Simulation summary

Within DFT (PBEsol), AgTi (I41/amd, tetragonal) is found to have a volume per atom of 16.6 Å³/atom. When AgTi (P4/mmm) is measured, the volume is 17.17 Å³/atom (diffraction).
LiAg (P4/nmm, tetragonal) (m/n superlattice, m = 4, n = 4) was studied in MACE-MPA-0 (machine-learned potential), where its volume per atom equals 18.2 Å³/atom. Experimentally, LiAg (Pm-3m) has a volume of 15.90 Å³/atom (diffraction).